First-principles data

According to Stillinger-Weber (force field), ordered CdTe0.25S0.75 (P-43m) (+2.4% axial strain along [111] at fixed cross-section) has a total energy per atom referenced to zero strain of 5.057 meV/atom and an applied uniaxial stress (σ > 0 for tension) of 2.474 GPa.

According to DFT-PBE, LaMn3Si2 (P6/mmm) (spins ferromagnetic) has an electronic density of states near the Fermi level (within about 0.4 eV) of 0.876 states/eV per atom, a degree of spin polarisation around E_F of -33.48 % and a largest on-site spin moment of 1.896 μ_B.

At the rSCAN level, tetragonal FeTe (P4/nmm) shows a net magnetization of 1.22 μB/atom.

According to DFT-r2SCAN, FeSe (Fm-3m) (remark: not the ground state) has a theoretical E_g of 0.00 eV.

As measured, WSSe (P3m1) has an optical gap of 1.84 eV (film, 1 layer, photoluminescence band centre). At the GW (G₀W₀@PBE) level, WSSe (P-3m1) (remark: doubtful) shows a theoretical E_g of 1.09 eV.

At the DFT (LDA) level, Co3PtSi8 (C2/m) (remark: doubtful: it includes the strain energy of another functional's geometry) shows an E_form of -0.59 eV atom⁻¹.

According to PBE+D3(BJ), InSbSe2Te (R3m) has a bulk elastic modulus of 38 GPa.

At the DFT-PBEsol level, K2TaAsO6 (Fm-3m) shows a V/N of 11.4 Å^3/atom.